PET-OMAD-S (machine-learned potential) gives In5P2Bi2Sb in C2 (biaxially strained by -1.5% in the (001) plane) a volume of 31.1 Å³/atom. hybrid DFT (HSE06) gives thortveitite-type Sc2Ge2O7 in C2/m (6 GPa) a volume of 12.0 Å³/atom. SevenNet-l3i5 (machine-learned potential) predicts that Bi5As4Te in Immm (2 GPa) has a volume of 27.8 Å³/atom. DFT-PBEsol gives Pd8Te in I4/mmm (under uniaxial strain of +0.75% in the [110] direction) a volume of 15.2 Å³/atom. rev-vdW-DF2 gives 3R-WS2 (under uniaxial strain of +1.5% in the [1-100] direction) a volume of 18.1 Å³/atom. In the lab, unstrained WS2 (R3m) shows a volume of 17.74 Å³/atom (diffraction). DFT-PBEsol predicts that Nb5Si3 in I4/mcm (biaxially strained by -3.6% in the (110) plane) has a volume of 15.1 Å³/atom. Measurements on unstrained Nb5Si3 (I4/mcm) find a volume of 15.91 Å³/atom (diffraction). hybrid DFT (HSE06) gives V2Mn3CoPb2 in R3m a volume of 13.6 Å³/atom. rev-vdW-DF2 predicts that VPtS2Te2 in P2/m has a volume of 22.3 Å³/atom. hybrid DFT (HSE06) predicts that Cd2Mg6S5Te3 in P3m1 (biaxially strained by +1% in the (0001) plane) has a volume of 27.4 Å³/atom. DFT-PBEsol gives Bi2RuTiO6 in R-3m (6 GPa) a volume of 11.9 Å³/atom. SevenNet-l3i5 (machine-learned potential) gives zinc-blende CdS in F-43m a volume of 26.2 Å³/atom. Experimentally, it has a volume of 24.81 Å³/atom (diffraction). HSE12s gives CuAuLi8 in I41/a (+0.5% biaxial strain in the (001) plane) a volume of 16.6 Å³/atom. PET-OMat-S (machine-learned potential) gives Ag4In4Se5S3 in P1 (biaxially strained by -2% in the (001) plane) a volume of 27.0 Å³/atom. r2SCAN+D3(BJ) predicts that ordered ZrSe1.5Te0.5 in P-6m2 has a volume of 26.6 Å³/atom. hybrid DFT (HSE06) predicts that CsKMg2BiSb in Aem2 has a volume of 36.1 Å³/atom. hybrid DFT (HSE06) gives Rb4Te3Se in Pm (+3% biaxial strain in the (001) plane) a volume of 41.3 Å³/atom.